trigonal W4S3Se5 (P3m1, no. 156), biaxially strained by -2% in the (0001) plane by PET-MAD-S 1.6+D3(BJ) (machine-learned potential) => strain energy Es 12.89 meV/atom, average in-plane stress (tensile positive) -5.351 GPa
orthorhombic Ag3CuPd2Sn2 (Amm2, no. 38) by DFT-r2SCAN (remark: doubtful: it includes the strain energy of another functional's geometry) => formation energy per atom -0.11 eV/atom
In2Ga2SSe3 (P3m1), +2% biaxial strain in the (0001) plane, other dimensions held by PBE+D3(BJ) => directional harmonic mean hole mass ⟨1/mh*⟩⁻¹ 0.316 m₀, strain energy Es 5.887 meV/atom, average in-plane stress (tensile positive) 1.828 GPa
tetragonal VN (P4/nmm, no. 129), P = 8 GPa by LDA (VWN) => calculated electronic band gap 0.00 eV; vs expt.: VN (NaCl type, Fm-3m) at ambient pressure: band gap 0 eV (a metal, no gap)
cubic CsSe2O6 (Fd-3m, no. 227) by DFT-PBE => calculated electronic band gap 0.00 eV
rhombohedral CoAgCu4 (R-3m, no. 166) by DFT-r2SCAN => net magnetic moment μ 0.33 Bohr magnetons per atom
Hf5Al2C3 (R-3m), +1% biaxial strain in the (0001) plane by DFT-PBE => density of states within about 0.2 eV of the Fermi energy 0.267 states/eV per atom, strain energy Es 3.206 meV/atom, average in-plane stress (tensile positive) 3.425 GPa
monoclinic Ga2AlBP4 (Pm, no. 6), (001) biaxial strain, ε∥ = -4.5%, ε⊥ = 0 by RPBE+D3 => strain energy Es 60.14 meV/atom, average in-plane stress (tensile positive) -12.76 GPa
orthorhombic W5Mo (Cmmm, no. 65) by PET-OMat-S (machine-learned potential) => formation energy per atom 0.00 eV/atom
tetragonal Fe2CoPd (P4/mmm, no. 123), biaxially strained by -2.4% in the (001) plane by EAM (force field) => strain energy Es 2.109 meV/atom, average in-plane stress (tensile positive) -1.346 GPa
Au (Fm-3m) by DFT (LDA) => atomic volume 16.9 A^3/atom; vs expt.: volume 16.88 Å³/atom (293 K, diffraction)
tetragonal MgZnO2 (P4/mmm, no. 123), uniaxial strain ∥ [110]: -1.6% by GW (G₀W₀@PBE) => calculated Eg^dir 4.071 eV; vs expt.: MgZnO2 (alloy, P63mc): band gap 4.5 eV (film)
cubic Ti3InN4 (Pm-3m, no. 221) by PBE+rVV10L => bulk modulus 245 GPa
Na2HCl (R-3m), +2% biaxial strain in the (0001) plane by revTPSS => atomic volume 19.1 A^3/atom
westerveldite (FeAs) by DFT (LDA) (remark: doubtful) => density of states within about 0.2 eV of the Fermi energy 0.321 states/eV per atom
rhombohedral Ta2Mo2O11 (R-3m, no. 166), uniaxial strain ∥ [11-20]: +0.75% by PBE+D3(BJ) => electron effective mass 0.71 m₀
trigonal AgPd2AuIn2 (P3m1, no. 156), biaxially strained by +1.6% in the (11-20) plane by DFT-PBE => density of states within about 0.2 eV of the Fermi energy 0.373 states/eV per atom
tetragonal PdPtGeSi (P4mm, no. 99) by SevenNet-l3i5 (machine-learned potential) (remark: doubtful: it relaxed to a cell whose proportions differ from the given one's by over 8%) => bulk modulus 145 GPa
Cs2CuF6 (Fm-3m) by PW91 => density of states within about 0.2 eV of the Fermi energy 0.595 states/eV per atom, spin polarisation of the electronic states near the Fermi level 99.99 %, largest local magnetic moment (spin contribution) 0.485 μB
monoclinic CuSn3 (C2/m, no. 12), P = 4 GPa by DFT-PBEsol => unit-cell parameter a 6.704 Å, b lattice parameter 3.181 Å, c-axis length 8.140 Å, ρ 8.112 g/cm³, avg. NN distance rNN 2.739 Å, shortest Cu–neighbor distance in the first coordination shell 2.646 Å
hexagonal Ag4CuAl5 (P-6m2, no. 187), uniaxial strain ∥ [0001]: -2.25% by DFT-PBEsol => atomic volume 15.6 A^3/atom
rhombohedral ScLuO3 (R-3c, no. 167) by DFT-PBEsol => ρ 6.735 g/cm³, avg. NN distance rNN 2.011 Å, unit-cell parameter a 5.631 Å, c-axis length 14.44 Å, average Sc-site bond length (3 nearest neighbors) 1.965 Å
NaCl-type InAs, uniaxial strain ∥ [110]: +1.6% by DFT-PBEsol => density of states within about 0.2 eV of the Fermi energy 0.563 states/eV per atom, Fermi-surface average of vF 8.409 10⁵ m/s, strain energy Es 1.241 meV/atom, uniaxial stress (tension positive) 1.014 GPa
W3MnCo4P4 (Pm), +0.8% biaxial strain in the (010) plane by MACE-MPA-0 (machine-learned potential) => atomic volume 11.8 A^3/atom
orthorhombic Sr2Si (Pnma), -1.5% biaxial strain in the (010) plane by PET-MAD-S 1.6 (machine-learned potential) => strain energy Es 2.746 meV/atom, average in-plane stress (tensile positive) -0.872 GPa
tetragonal Ag9InSnSb (P4mm, no. 99), uniaxial ε_[110] = +2.4%, ε⊥ = 0 by SevenNet-l3i5 (machine-learned potential) => strain energy Es 2.890 meV/atom, uniaxial stress (tension positive) 1.878 GPa
MgCd2Hg3S6 (P3m1) by SevenNet-l3i5 (machine-learned potential) => single-crystal elastic constant C44 13.01 GPa, Voigt-Reuss-Hill Poisson ratio ν_VRH 0.365, polycrystalline longitudinal sound velocity 3.559 km/s, polycrystalline shear wave velocity 1.643 km/s, Debye temperature derived from elastic moduli 185.7 K
orthorhombic YZrPt2 (Amm2, no. 38) by DFT-PBEsol => atomic volume 19.9 A^3/atom
trigonal VSe2 (P-3m1, no. 164), applied [11-20]–[1-100] shear of +2.25% by PBE+D3(BJ) => avg. NN distance rNN 2.462 Å, shortest Se–neighbor distance in the first coordination shell 2.462 Å, distance from selenium to the furthest atom in its first coordination sphere 2.480 Å
tetragonal Ti (I4/mmm, no. 139) by DFT (LDA) (remark: doubtful: it includes the strain energy of another functional's geometry) => ΔE (vs. P6/mmm phase) 98.01 meV/atom
tetragonal perovskite PbTiO3, uniaxial ε_[001] = +3.6%, ε⊥ = 0 by GW (G₀W₀@PBE) => calculated electronic band gap 3.91 eV
monoclinic Mg2SiGeO6 (Cm, no. 8) by DFT-PBEsol => unit-cell parameter a 10.88 Å, b lattice parameter 2.875 Å, c-axis length 6.395 Å, ρ 4.216 g/cm³, avg. NN distance rNN 1.817 Å, angle β between the conventional lattice vectors a and c 105.1 degrees